Simulation summary

r2SCAN, against HSE06's band edges run on LaAu3O6 (C2/c), nitrogen substituting for oxygen finished: defect's donor level, below the conduction-band bottom = 2.63 eV, defect's acceptor level, above the valence-band top = 2.20 eV, defect's deepest level, from the nearer band edge = 0.68 eV, peak energy of the acceptor's emission = 1.88 eV, defect's classical barrier to capture = 2.78 eV
HSE06 run on MgBeTe2 (Pna21) finished: calculated band gap = 3.27 eV
r2SCAN run on ThCo3 (Cmcm) finished: formation energy = -0.04 eV/atom
r2SCAN (on a learned potential's structures, which DFT didn't relax again where its forces were small, with any size correction from that potential's own relaxations) run on lanthanum fluoride (LaF3) (Pnma), ion: F, by: vacancy, directions: 3 (remark: here with no correction for the supercell's size) finished: migration barrier for F by vacancies in all three directions = 0.18 eV
r2SCAN run on MgNiAl2 (P4/mmm) finished: density = 3.76 g/cm³, energy above competing phases = 112 meV/atom, cohesive energy = 3.68 eV/atom, states at Fermi level = 0.36 per eV per atom
r2SCAN run on K4Pd3Se2 (P-3m1) finished: density = 4.44 g/cm³, energy above competing phases = 157 meV/atom, cohesive energy = 3.02 eV/atom
r2SCAN run on Ti2Ge (P63/mmc) finished: volume = 15.6 Å³/atom
r2SCAN run on Zr(TeO3)2 (P21/c), (001)-oriented surface finished: adsorption energy of H2O = -0.55 eV
r2SCAN run on Zn3SeS2 (I-4m2) finished: formation energy = -0.93 eV/atom
r2SCAN run on Be3Al2Si6O18 (P6/mcc) finished: calculated band gap = 6.14 eV; vs expt.: band gap = 8.9 eV (single crystal, 300 K, estimate from VUV reflection and luminescence excitation spectra)
PBEsol run on Ca4Cu2Te3 (P-3m1), (01-12) surface finished: surface energy = 0.54 J/m2
r2SCAN run on Ni6Pt24TlPb (P4/mmm) finished: calculated band gap = 0.00 eV